[DFT-PBEsol] YTiGe in P4/nmm: volume = 20.3 Å³ per atom [experimental value: volume = 20.85 Å³/atom (diffraction)]
[PET-MAD-S 1.6 (machine-learned potential)] TiTaNb2C4 in P4mm: volume = 11.0 Å³ per atom
[DFT-PBEsol] Ag2TaSbO6 in R-3 (remark: doubtful: it includes the strain energy of another functional's geometry): energy of formation = -1.48 eV per atom
[revPBE] HfSiO4 in Cmmm, (010) surface, 9.8 Å film: ionization potential = 6.65 eV
[DFT-PBE] tetragonal zirconia(100) slab, 9.0 Å film: ionization potential = 5.08 eV
[DFT-r2SCAN] Hg5SSe2Te2(11-20) slab in R3m, 8.8 Å film: electron affinity = 4.46 eV
[HSE06@PBE] ZrHfO4 in P-4m2, neutral Hf vacancy, 24-atom cell: calculated widest gap near the Fermi level = 3.219 eV, calculated gap between filled and empty levels = 1.469 eV, net spin moment of the cell = 4 μB, largest spin moment on one atom = 0.410 μB
[DFT-PBEsol] GeSi3 in P-4m2, Co substituting for Si (next to 4 Si), 1 in 24: lattice constant a = 3.873 Å, lattice constant c = 5.431 Å, mean distance from the doped site to its 4 nearest neighbours = 2.210 Å, change in volume per atom = -1.292 %
[BLYP] HfTa2NbC4 in Cmmm (remark: doubtful: it includes the strain energy of another functional's geometry): energy of formation = -0.81 eV per atom
[DFT-HSE06] HfTi3O8 in Cm, Bi substituting for Ti (site 1 of 3), 1 in 9: calculated widest gap near the Fermi level = 1.693 eV, calculated gap between filled and empty levels = 0.920 eV, net spin moment of the cell = 1 μB, largest spin moment on one atom = 0.127 μB
[DFT-PBEsol] GaScIn2O6 in R3: volume = 11.7 Å³ per atom
[DFT-PBEsol] perovskite yttrium chromite (remark: not the ground state): largest spin moment on one atom = 2.319 μB [experimental value: ordered moment = 3 μB (orthorhombic perovskite, for Cr, neutron diffraction)]
[DFT-PBE] SnGe2SiO8 in Pmmm, neutral Sn-on-Ge antisite (site 2 of 2), 36-atom cell, from the pure elements: defect formation energy = 0.72 eV
[DFT-PBE] VTiSi2 in Pmmm, neutral Ti vacancy, 32-atom cell: density of states within about 0.4 eV of the Fermi level = 0.723 states/eV per atom
[PBE+D3(BJ)] magnesium metasilicate(100) slab in C2/m, 18.5 Å film (remark: doubtful: it includes the strain energy of another functional's geometry): surface energy = 0.47 J/m²
[DFT-PBEsol] RhCuAl4(100) slab in I422, 12.0 Å film (remark: doubtful): surface energy = 1.74 J/m²
[DFT-r2SCAN] 3R-MoS2 in R3m, sheet, 3 layers (remark: doubtful): electron affinity = 4.40 eV [experimental value: MoS2 (P63/mmc): electron affinity = 4 eV]
[PET-OMAD-S (machine-learned potential)] Ba3Pb2Ge7 in C2/m: elastic Debye temperature = 183.1 K
[PET-OMat-S (machine-learned potential)] ordered Hf0.5Ti0.5Si2(110) slab in F222, 4.3 Å film: surface energy = 1.79 J/m²
[DFT-r2SCAN] Ta3CN2 in Imm2: density of states within about 0.4 eV of the Fermi level = 0.214 states/eV per atom
[DFT-r2SCAN] Zr5C2N3(100) slab in C2/m, 7.3 Å film: work function = 2.50 eV
[DFT-r2SCAN] ordered Ta0.5Nb0.5P in Cm, silicon-for-phosphorus substitution (Si_P) (site 3 of 6), 1 in 18: density of states within about 0.4 eV of the Fermi level = 0.268 states/eV per atom
[DFT-HSE06] MnAlO3 in P-1: calculated widest gap near the Fermi level = 3.412 eV, calculated gap between filled and empty levels = 3.412 eV, largest spin moment on one atom = 3.254 μB
[WC] WIrO4(010) slab in Cmmm, 6.8 Å film: density of states within about 0.2 eV of the Fermi level = 0.889 states/eV per atom